First-principles data

Calculations on GeSb2S4 (I-4m2) with LAK yield a computed band gap of 0.00 eV. With r2SCAN meta-GGA, we obtain for AuCu3Sb4 (P2/m) a computed band gap of 0.00 eV. With DFT-LDA, we obtain for BGaInN3 (P3m1, trigonal) a computed band gap of 0.92 eV. With rev-vdW-DF2, we obtain for ordered Sn0.5Ge0.5Se (Pmn2_1, orthorhombic) ((010)-plane biaxial strain: +3.6%) a computed band gap of 0.85 eV. Calculations on InN3Sc2 (P-3m1, trigonal) with HSEsol yield a computed band gap of 2.08 eV. Calculations on AlC2PbY6 (P4/mmm, tetragonal) (ε_biax = -3% in the (001) plane, all other strains zero) with DFT (PBE) yield a computed band gap of 0.00 eV. With PBEsol+U, we obtain for Ag6MoO8Si (R3, rhombohedral) (remark: doubtful: it relaxed to a cell whose proportions differ from the given one's by over 8%) a computed band gap of 0.72 eV. Calculations on ordered WGe0.5Si1.5 (I4_1md, tetragonal) (+1% axial strain in the [001] direction) with r²SCAN+rVV10 yield a computed band gap of 0.00 eV. Calculations on ordered ScGa0.5Al0.5O3 (R3, rhombohedral) with PBEsol+U yield a computed band gap of 4.45 eV. Calculations on Mg4As2S (P-6m2) with HSE06+D3(BJ)-ATM yield a computed band gap of 1.31 eV. Calculations on NbNi3 (Pmmn, orthorhombic) with DFT-LDA yield a computed band gap of 0.00 eV. With DFT (PBE), we obtain for CoTi (Pm-3m, cubic) (in the CoFe lattice) a computed band gap of 0.00 eV. As measured, unstrained CoTi (Pm-3m) has a band gap of 0 eV (a metal, no gap). Calculations on LiAsBr4 (C2/m) with PBEsol+D3 yield a computed band gap of 1.80 eV. Calculations on CoGe4Ni2Ti (Pm, monoclinic) ((100)-plane biaxial strain: +2%) with DFT (PBE) yield a computed band gap of 0.00 eV. Calculations on an ultrathin sheet of SeTeZr with HSE06 hybrid DFT yield a computed band gap of 0.96 eV. With PBE0, we obtain for ordered ZnZr0.5Ti0.5O3 (C2/m, monoclinic) a computed band gap of 4.60 eV. With AM05, we obtain for ordered PtNiGe0.5Si1.5 (Pm, monoclinic) a computed band gap of 0.00 eV. Calculations on Al2PAs (R3m) (+1% biaxial strain in the (0001) plane, other dimensions held) with GW (G0W0 from PBE) yield a computed band gap of 2.12 eV. Calculations on ordered Mg0.5Zn0.5O (Pmc2_1, orthorhombic) with HSE06@PBE yield a computed band gap of 3.73 eV. In the lab, Mg0.5Zn0.5O (alloy) shows a band gap of 4.5 eV (film). Calculations on Ba2O6SbSc (P4/mmm, tetragonal) with HSEsol yield a computed band gap of 2.03 eV. In the lab, Ba2O6SbSc (Fm-3m) shows a band gap of 4.2 eV (powder, diffuse reflectance). With DFT-LDA, we obtain for SbScSeTe2 (R3m, rhombohedral) (in the SbGaSeTe2 lattice) a computed band gap of 0.00 eV. Calculations on MoReS2Se2 (P3m1, trigonal) with HSE06 hybrid DFT (remark: doubtful) yield a computed band gap of 0.00 eV. Calculations on HfVS4 (Pc) with DFT (PBEsol) yield a computed band gap of 0.00 eV. With HSE06@PBE, we obtain for Cl5CsPb2 (I4/mcm, tetragonal) a computed band gap of 4.74 eV. Measurements on it find an optical gap of 4.27 eV (tetragonal layered, optical absorption). With revPBE, we obtain for ZrHf2C3 (P-3m1) (on the lattice of ZrTa2C3) a computed band gap of 0.00 eV. Calculations on K2SbNbO6 (Fm-3m) with r2SCAN meta-GGA yield a computed band gap of 2.84 eV. With PBE0, we obtain for O1-NiO2 ((0001)-plane biaxial strain: +1%) a computed band gap of 2.84 eV. With PBE+D4, we obtain for ordered Na0.25Li1.75O (P-43m, cubic) ([110], [001] shear strain component = +1.5%) a computed band gap of 4.38 eV. With DFT (PBE), we obtain for CdS (F-43m, cubic) (in the CdSe lattice) a computed band gap of 0.73 eV. In the lab, unstrained CdS (phase not stated) shows a band gap of 2.43 eV (298 K, direct, bulk value). Calculations on wurtzite AgBr (P6_3mc, hexagonal) with GFN1-xTB (tight binding) yield a computed band gap of 2.61 eV. In the lab, AgBr (Fm-3m) shows a band gap of 2.5 eV (powder, UV-vis diffuse reflectance). Calculations on cubic perovskite CaCsF3 ((001)-plane biaxial strain: +1%) with HSE06@PBE yield a computed band gap of 8.92 eV. With DFT-LDA, we obtain for Co2Fe3Pt (P-3m1, trigonal) a computed band gap of 0.00 eV.